Calculated properties

When WGeSi (I4mm) is calculated with GGA-PBE, the electronic density of states near the Fermi level (within about 0.2 eV) is 0.175 states/eV per atom, the average Fermi velocity is 4.776 10⁵ m/s, the Hill shear modulus is 154.8 GPa, the polycrystalline Young's modulus (Hill) is 367.1 GPa, the C11 is 358.7 GPa and the C12 is 123.7 GPa.

We ran GGA-PBE on SrZn2Sb2 (P-3m1) and found that its unit-cell parameter a is 4.568 Å and its c-axis lattice parameter is 7.738 Å. Experiment gives it a = 4.503, c = 7.721 Å (polycrystal).

We ran vdW-DF-C09 on a neutral H interstitial in Sn3Ge8C (Pm) (24-atom cell) and found that its electronic density of states near the Fermi level (within about 0.4 eV) is 0.166 states/eV per atom.

We ran GGA-PBEsol on the (001) facet of B20 cobalt monosilicide (8.9 Å thick film) (remark: doubtful: it includes the strain energy of another functional's geometry) and found that its surface formation energy is 2.40 J/m².

When the (010) facet of PdPtGe2 (Pmc21, orthorhombic) (6.1 Å thick film) is calculated with GGA-PBEsol, the electronic density of states near the Fermi level (within about 0.2 eV) is 0.474 states/eV per atom.

We ran HSE06@PBE on a 2D sheet of HfSSe (C2/m, monoclinic) (thickness of 3 layers) and found that its electron affinity (EA) is 4.80 eV.

When the (110) facet of chalcopyrite zinc silicon diphosphide (I-42d, tetragonal) (3.8 Å thick film) is calculated with GGA-PBEsol, the surface formation energy is 0.78 J/m².

When Bi_Ge (site 1 of 5) in Ge5SiN8 (Pm, monoclinic) (site fraction 1/10) is calculated with r²SCAN (remark: doubtful: the moment doesn't fit the electron count, so bands are partly filled on this k-mesh), the net magnetic moment of the simulation cell (spin only) is 0.777 μB and the maximum local spin moment is 0.166 μB.

We ran PET-OMat-S (machine-learned potential) on the (100) facet of NiZrSi2 (Pmn21, orthorhombic) (7.7 Å thick film) and found that its surface formation energy is 1.38 J/m².

When Mg2CdZn3O6 (Pmmm) is calculated with MACE-MPA-0 (machine-learned potential), the enthalpy of formation is -1.81 eV/atom.

We ran GGA-PBE on GaAlIn4N6 (Cm, monoclinic) and found that its reciprocal of the direction-averaged inverse hole effective mass is 0.157 m_e, its Hill shear modulus is 67.06 GPa, its polycrystalline Young's modulus (Hill) is 173.2 GPa, its maximum phonon frequency at Γ (simulation cell) is 660.2 cm⁻¹, its energy relative to the composition-weighted average of In2AlN3 and In2GaN3 in their Cm forms is 1.250 meV atom⁻¹ and its Poisson's ratio from the Hill-averaged bulk and shear moduli is 0.292.

We ran GGA-PBEsol on a (110) thin film of Pd2Hf (approximately 10 Å thick, with Au on the outermost Pd sites) and found that its electronic density of states near the Fermi level (within about 0.2 eV) is 0.478 states/eV per atom.

We ran GGA-PBE on the (100) facet of In3ScTe4 (I-42m, tetragonal) (8.3 Å thick film) and found that its electron affinity (EA) is 4.40 eV.

We ran WC on neutral H_i in WZr4C5 (R-3m, rhombohedral) (30-atom supercell) and found that its electronic density of states near the Fermi level (within about 0.4 eV) is 0.192 states/eV per atom.

We ran PET-MAD-S 1.6 (machine-learned potential) on SnCuAg2 (Pmn21, orthorhombic) (remark: without LO-TO splitting) and found that its highest Γ-point phonon frequency is 170 cm⁻¹.

When the (110) surface of KF (Fm-3m) (9.4 Å film) is calculated with r²SCAN, the electron affinity (EA) is 0.42 eV.

When Sn2Ni2Pd4Ge (Pm, monoclinic) is calculated with MACE-MPA-0 (machine-learned potential) (remark: doubtful: the cell and its end members may not have kept one structure), the energy relative to the composition-weighted average of Pd4Ni2Ge3 and Pd4Ni2Sn3 in their Amm2 forms is 11.58 meV atom⁻¹.

When the (010) surface of InAlN2 (Cm) (8.3 Å film) is calculated with SCAN, the calculated band gap is 1.34 eV. Measurements on Al0.5In0.5N (alloy, wurtzite, P63mc) find an optical gap of 2.56 eV (film, sputtered on sapphire, degenerate n-type 10^20-10^21 cm-3, Burstein-Moss shifted).

When the (0001) facet of rhombohedral cadmium metastannate (20.0 Å thick film) is calculated with GGA-PBEsol, the valence band maximum below the vacuum level is 6.41 eV.

When a (10-10) film of Ru (about 7 Å thick, with Ir for the outermost Ru) is calculated with GGA-PBE, the electronic density of states near the Fermi level (within about 0.2 eV) is 1.036 states/eV per atom.

We ran GGA-PBEsol on YSc2AlN4 (Cm) and found that its unit-cell parameter a is 10.45 Å, its unit-cell parameter b is 3.152 Å, its c-axis lattice parameter is 5.595 Å, its theoretical density is 4.772 g/cm3, its average nearest-neighbor distance is 2.144 Å and its conventional unit cell angle β is 98.66 degrees.

We ran GGA-PBE on O substituting for N in Hf4CN3 (Pm-3m) (1 in 12) and found that its substitution energy E_sub is -1.18 eV.

We ran GGA-PBE on Nb2HfC3 (C2/m, monoclinic) and found that its unit-cell parameter a is 10.65 Å, its unit-cell parameter b is 3.202 Å, its c-axis lattice parameter is 9.076 Å, its theoretical density is 9.514 g/cm3, its average nearest-neighbor distance is 2.246 Å and its conventional unit cell angle β is 115.4 degrees.

When the (11-20) facet of CdPbSSe (R3m, rhombohedral) (4.1 Å thick film) is calculated with optB86b-vdW, the calculated smallest direct gap is 2.171 eV.

When Al2Ga2InYN6 (Cm, monoclinic) is calculated with GGA-PBEsol, the average electron effective mass is 0.19 m_e.

We ran rev-vdW-DF2 on ZrHf3S5Se3 (Pm, monoclinic) and found that its calculated band gap is 0.65 eV.

When the (001) facet of rutile germanium oxide (P42/mnm, tetragonal) (7.2 Å thick film) is calculated with GGA-PBE (remark: doubtful: it includes the strain energy of another functional's geometry), the surface formation energy is 1.95 J/m².

We ran r²SCAN on CsSeO4 (I41/amd, tetragonal) and found that its atomic volume is 20.1 Å³ per atom.

When the (010) facet of PbK2SiTe4 (C2/m, monoclinic) (10.5 Å thick film) is calculated with r²SCAN (remark: doubtful: it includes the strain energy of another functional's geometry), the surface formation energy is 0.00 J/m².

When the (001) facet of ReW2 (Fmmm, orthorhombic) (19.8 Å thick film) is calculated with revPBE, the electron work function is 4.51 eV.

We ran SCAN on a 2D sheet of silicon monophosphide and found that its valence band maximum below the vacuum level is 6.10 eV.

We ran SevenNet-l3i5 (machine-learned potential) on a neutral Cu interstitial in CaCN2 (R-3m) (52-atom cell, from the pure elements) and found that its E_form is 1.90 eV.